DFT results

ZnWN2 (space group P63/mmc), electrons | HSE06 + SOC | thermoelectric power at 900 K and a carrier density of 1e+18 cm⁻³: -601 uV/K | thermoelectric power at 900 K and a carrier density of 1e+19 cm⁻³: -497 uV/K | thermoelectric power at 900 K and a carrier density of 1e+20 cm⁻³: -302 uV/K | thermoelectric power at 900 K and a carrier density of 1e+21 cm⁻³: -128 uV/K
NaFeO2 (space group Pna21), at 600 K | r2SCAN+U | cubic anharmonic force as a percentage of the harmonic force at classical thermal displacements: 29 | percent of heat-carrying phonon scattering due to four-phonon processes: 16 | percent of lattice heat conduction due to interband phonon tunneling: 15
Rb2Se2 (space group P-62m) | HSE06 + SOC | intrinsic S at 900 K: -860 uV/K
Ba2HfZrN4 (space group P4mm, No. 99) | DFT (r2SCAN) | F_vib(50 K): 53 meV per atom | F_vib(100 K): 50 meV per atom | F_vib(200 K): 35 meV per atom | F_vib(298 K): 12 meV per atom | F_vib(600 K): -97 meV per atom | F_vib(1000 K): -299 meV per atom
ZnCrN2 (space group Pna2_1, No. 33) | DFT (r2SCAN) (remark: without LO-TO splitting) | ω_max(Γ): 648 cm^-1
LaCuOSe (space group P4/nmm) | DFT (r2SCAN) | Δa/a_0 in percent at a ΔV/V_0 of 1%: 0.23 | linear strain along c (%) per 1% increase in volume: 0.53
CeCrS3 (space group Pnma), at 600 K | DFT (r2SCAN) | κ-weighted median phonon group velocity for transport along the least conductive direction: 1.9 km s⁻¹ | median lifetime of the phonons responsible for heat conduction along the hardest heat-flow direction: 7.0 ps
NiRhF6 (space group R-3, No. 148), at a temperature of 300 K | r2SCAN+U | frequency at 50% cumulative lattice thermal conductivity: 67 cm^-1 | frequency at 90% cumulative lattice thermal conductivity: 165 cm^-1
K2Li14Zr3O14 (space group Immm, No. 71) | DFT (r2SCAN) | c_v at 298 K: 0.898 J/g·K
Mg7Si8O22(O2) (space group C2/m), holes | HSE06 + SOC (remark: The holes are so heavy that they may hop rather than move in bands, which the calculation assumes) | thermoelectric power at 300 K and a carrier density of 1e+18 cm⁻³: 724 uV/K | thermoelectric power at 300 K and a carrier density of 1e+19 cm⁻³: 525 uV/K | thermoelectric power at 300 K and a carrier density of 1e+20 cm⁻³: 325 uV/K | thermoelectric power at 300 K and a carrier density of 1e+21 cm⁻³: 107 uV/K
AgPO3 (space group P2_1/c, No. 14) | DFT (r2SCAN) (remark: without LO-TO splitting) | ω_max(Γ): 1238 cm^-1
Ca3Ga2N4 (space group C2/m) | DFT (r2SCAN) | highest polar LO phonon frequency: 706 cm^-1
SnGeO4 (space group I4_1md, No. 109), at a temperature of 600 K | DFT (r2SCAN) | Λ_median of heat-carrying phonons: 19 nm | median phonon group velocity (heat-carrying modes): 3.9 km s⁻¹ | median phonon lifetime (heat-carrying modes): 4.4 ps
SrCoAs2O7 (space group P2_1/c, No. 14) | r2SCAN+U | mean atomic volume: 13.8 A^3/atom [experimental value: volume 13.77 Å³/atom (297 K, diffraction)]
Ga2SiSe (space group I-42d), electrons | r2SCAN + SOC | maximum power factor divided by relaxation time at 300 K: 17 ×10¹⁰ W/(m K² s) | maximum power factor divided by relaxation time at 600 K: 60 ×10¹⁰ W/(m K² s) | maximum power factor divided by relaxation time at 900 K: 110 ×10¹⁰ W/(m K² s)
Er3NiAl3Ge2 (space group P-62m, No. 189) | DFT (r2SCAN) | maximum phonon frequency: 349 cm^-1 | mean phonon frequency: 174 cm^-1 | equivalent Debye temperature for the first phonon frequency moment: 334 K | maximum phonon gap: 54 cm^-1 | E_ZPE: 32.4 meV per atom | c_v at 298 K: 0.267 J/g·K
RbSnIO6 (space group P6_322, No. 182), electrons | r2SCAN + SOC | maximum power factor divided by relaxation time at 300 K: 3.3 ×10¹⁰ W/(m K² s) | maximum power factor divided by relaxation time at 600 K: 9.0 ×10¹⁰ W/(m K² s) | maximum power factor divided by relaxation time at 900 K: 15 ×10¹⁰ W/(m K² s)
AgRhS2 (space group R-3m, No. 166) | DFT (r2SCAN) (remark: has imaginary modes) | most negative vibrational frequency of the lattice: -21 cm^-1 | maximum phonon frequency: 412 cm^-1
PbGa2O4 (space group Ama2, No. 40) | DFT (r2SCAN) | elastic stiffness C11: 113 GPa | elastic stiffness C12: 41.7 GPa | elastic stiffness C13: 37.6 GPa | elastic stiffness C22: 105 GPa | elastic stiffness C23: 43.6 GPa | elastic stiffness C33: 142 GPa
Hf5MnZn4 (space group P4/mmm, No. 123) | PBEsol + SOC | highest phonon energy ħω_max: 30 meV
CuTiSn2Se5 (space group Cmc2_1, No. 36) | r2SCAN+rVV10 | Fermi-level DOS including spin-orbit effects: 0.21 per eV per atom
Ba3SbBO3 (space group P63/mmc), at 300 K | r2SCAN+rVV10 | intragranular κ_lat along the a axis (grain size 100 nm): 1.6 W/mK | lattice thermal conductivity along the b axis within a single 100 nm grain: 1.6 W/mK | c-axis lattice thermal conductivity of a single 100 nm grain: 1.4 W/mK
ZrPdSi (space group Pnma, No. 62), holes | HSE06 + SOC | thermoelectric power at 900 K and a carrier density of 1e+18 cm⁻³: -12 uV/K | thermoelectric power at 900 K and a carrier density of 1e+19 cm⁻³: -10 uV/K | thermoelectric power at 900 K and a carrier density of 1e+20 cm⁻³: 1 uV/K | thermoelectric power at 900 K and a carrier density of 1e+21 cm⁻³: 65 uV/K
BaCa5Te6 (space group C2/m, No. 12) | r2SCAN+rVV10 (remark: without LO-TO splitting) | ω_max(Γ): 215 cm^-1
CaGa2MoO6 (space group C2/c) | r2SCAN+U (remark: has imaginary modes; without LO-TO splitting) | ω_max(Γ): 770 cm^-1
tetragonal YC2 | DFT (r2SCAN) | compressive thermal stress along a per unit temperature rise in a fixed cell at 300 K: 3.5 MPa/K | temperature derivative of thermal pressure in the b direction at 300 K: 3.5 MPa/K | c-axis thermal pressure coefficient at 300 K: 2.6 MPa/K
NdPdAs (space group P6_3/mmc, No. 194), holes | hybrid DFT (HSE06) | thermoelectric power at 900 K and a carrier density of 1e+18 cm⁻³: -12 uV/K | thermoelectric power at 900 K and a carrier density of 1e+19 cm⁻³: -12 uV/K | thermoelectric power at 900 K and a carrier density of 1e+20 cm⁻³: -7 uV/K | thermoelectric power at 900 K and a carrier density of 1e+21 cm⁻³: 27 uV/K
MnCoGe (space group P3m1, No. 156), at a temperature of 300 K | DFT (r2SCAN) (remark: metallic, and in good metals electrons carry most of the heat; the lattice part leaves out scattering by electrons, so may be too high) | electronic thermal conductivity at 300 K from the Wiedemann–Franz law (PBEsol): 15 W/mK | κ_ph ∥ a: 4.3 W/mK | b-direction phonon thermal conductivity k_ph: 4.3 W/mK | lattice part of the thermal conductivity along c: 2.3 W/mK
GeAsS (space group Pnna, No. 52), at a temperature of 600 K | r2SCAN+rVV10 | lattice thermal conductivity: 2.5 W/mK | κ_lat without phonon-isotope scattering: 2.5 W/mK | lattice thermal conductivity including grain-boundary scattering (100 nm grains): 1.7 W/mK | phonon thermal diffusivity D_ph: 1.5 mm²/s | isochoric heat capacity per unit volume: 1.67 MJ/(m³ K) | heat-capacity-weighted anharmonic phonon linewidth as a percentage of frequency: 2.2
Sc4O4Se3 (space group Amm2, No. 38), electrons | r2SCAN + SOC (remark: The undoped crystal's own electrons and holes change the coefficient by 10 μV/K or more up to 10¹⁸ per cm³ at 900 K, and the second set's often at heavier doping and lower temperature too. Those values hang on the gap, and on giving electrons and holes the same relaxation time. r2SCAN usually makes a gap too narrow. HSE06 gives these bands a gap of 1.39 eV) | maximum power factor divided by relaxation time at 300 K: 29 ×10¹⁰ W/(m K² s) | maximum power factor divided by relaxation time at 600 K: 56 ×10¹⁰ W/(m K² s) | maximum power factor divided by relaxation time at 900 K: 77 ×10¹⁰ W/(m K² s)
SrV2F12 (space group P-4m2, No. 115) | r2SCAN+rVV10 | nearest-neighbour bond length d(V–F): 1.71 angstrom | nearest-neighbour bond length d(Sr–F): 2.63 angstrom
paramontroseite VO2 (space group Pnma) | r2SCAN+U (remark: without LO-TO splitting) | ω_max(Γ): 818 cm^-1 [experimental value: VO2 (low-temperature phase, P21/c): highest zone-centre phonon 710 cm⁻¹ (infrared-active, E perpendicular to a_m, infrared spectroscopy)]